Calculated properties

Calculations on rutile zinc(II) fluoride with SevenNet-0 (machine-learned potential) yield an atomic volume of 12.2 Å³/atom. In experiments on it, the volume is 11.56 Å³/atom (diffraction).
With DFT-r2SCAN, we obtain for ZrSiS (zirconium silicon sulfide) in No. 129 an atomic volume of 17.1 Å³/atom. As measured, it has a volume of 16.86 Å³/atom (diffraction).
Calculations on MnAuAl4 in I422 with SevenNet-0 (machine-learned potential) (remark: doubtful: it relaxed to a cell whose proportions differ from the given one's by over 8%) yield an atomic volume of 16.1 Å³/atom.
With DFT-PBE, we obtain for TiWO₅ in No. 31 an atomic volume of 13.5 Å³/atom.